- zinc-blende CdTe (F-43m), +2.25% shear strain between [001] and [110]: r2SCAN mean distance to the closest neighbouring atom 2.834 Å, minimum first-shell distance around Cd 2.834 Å, d_max from Cd to its first coordination shell 2.846 Å
- AlB2-type HfB2 (P6/mmm), -1% uniaxial strain along [1-100]: HSE06 electronic DOS in a window of about ±0.2 eV centered on the Fermi energy 0.086 states/eV per atom, E_strained − E_unstrained 1.925 meV per atom, uniaxial stress (tension positive) -6.251 GPa
- rhombohedral Ta4Mo3 (R-3m, No. 166): MACE-MPA-0 (machine-learned potential) frequency of the lowest Γ-point optical mode (negative values denote imaginary frequencies) 117.8 cm⁻¹
- trigonal HfZrTiS6 (P3m1, No. 156), +1.5% uniaxial strain along [11-20]: PET-OMat-S+D3(BJ) (machine-learned potential) (remark: without LO-TO splitting) highest optical phonon frequency at Γ 356 cm⁻¹
- orthorhombic tantalum monoboride (Cmcm, No. 63): WC electronic DOS in a window of about ±0.2 eV centered on the Fermi energy 0.212 states/eV per atom, avg. Fermi velocity v_F 6.551 10⁵ m/s
- tetragonal ZrTiAg (I4mm, No. 107): PBEsol+DMFT largest screened d-shell local moment in the paramagnetic phase 0.147 μ_B, largest instantaneous d-shell moment m_inst 1.662 μ_B, m*/m_band 1.113
- trigonal La4Sb2S3 (P-3m1, No. 164): HSE06+D3(BJ) (remark: without LO-TO splitting) highest optical phonon frequency at Γ 246 cm⁻¹
- SrCa4O5 (C2/m), +1.6% biaxial strain in the (001) plane, other dimensions held: r2SCAN (remark: without LO-TO splitting) highest optical phonon frequency at Γ 467 cm⁻¹
- tetragonal ordered YSc0.5In0.5N2 (P4/mmm, No. 123), +1.5% biaxial strain in the (001) plane: MACE-MPA-0 (machine-learned potential) average volume per atom 13.9 Å³/atom
- tetragonal Al4NP2Sb (P-4m2, No. 115), -0.8% biaxial strain in the (110) plane: PBEsol average volume per atom 18.8 Å³/atom
- rhombohedral PrNiO3 (R-3c, No. 167): optB88-vdW+U+SOC net spin moment 0.48 Bohr magnetons per atom
- cubic gallium arsenide, +3.6% uniaxial strain along [111], other dimensions held: r2SCAN frequency of the lowest Γ-point optical mode (negative values denote imaginary frequencies) 245.2 cm⁻¹
- tetragonal Ta8In (I4/mmm, No. 139), on the lattice of Ta8Al: HSE06 electronic DOS in a window of about ±0.2 eV centered on the Fermi energy 0.762 states/eV per atom
- NaCaAs (F-43m): PBEsol on HSE06 bands with spin–orbit coupling isotropic average of the electron mobility at T = 300 K 296.5 cm²/(V s)
- monoclinic ordered FeAl1.5Ga0.5 (C2, No. 5), +0.5% biaxial strain in the (001) plane: CHGNet 0.3.0 (machine-learned potential) (remark: without LO-TO splitting) highest optical phonon frequency at Γ 377 cm⁻¹
- rhombohedral BaCu2Si (R-3m, No. 166): MACE-MPA-0 (machine-learned potential) (remark: without LO-TO splitting) highest optical phonon frequency at Γ 281 cm⁻¹
- trigonal Co2AlGe2 (P-3m1, No. 164): WC computed bandgap 0.00 eV
- rhombohedral ZrAl2B6 (R-3m, No. 166): r2SCAN ρ_calc 4.172 g cm⁻³, mean distance to the closest neighbouring atom 1.985 Å, unit cell dimension a 5.241 Å, c lattice constant 10.54 Å, average distance between Zr and its 12 nearest neighbours 2.480 Å, average distance between Al and its 12 nearest neighbours 2.477 Å
- monoclinic bismuth selenide (P21/m, No. 11), -3% biaxial strain in the (100) plane: PBEsol frequency of the lowest Γ-point optical mode (negative values denote imaginary frequencies) 37.37 cm⁻¹
- cubic PdAl (P213, No. 198), -1% biaxial strain in the (001) plane: MEAM (force field) average volume per atom 13.4 Å³/atom
- rocksalt zinc sulfide: PBEsol (remark: without LO-TO splitting) highest optical phonon frequency at Γ 109 cm⁻¹ [measured: ZnS (F-43m): highest zone-centre phonon 277 cm⁻¹ (Raman scattering at room temperature)]
- VFe2Si (Fm-3m), at 7.5 GPa: r2SCAN+rVV10 electronic DOS in a window of about ±0.2 eV centered on the Fermi energy 0.788 states/eV per atom, avg. Fermi velocity v_F 1.678 10⁵ m/s, spin polarization near E_F 88.47 %, largest on-site spin moment 0.628 μ_B
- tetragonal LiSr2AgO4 (P4/mmm, No. 123), +3% uniaxial strain along [001], other dimensions held: PBEsol E_strained − E_unstrained 5.636 meV per atom, uniaxial stress (tension positive) 4.660 GPa
- monoclinic Cd4Zn2Se5Te (Cm, No. 8): r2SCAN heat of formation -0.74 eV/atom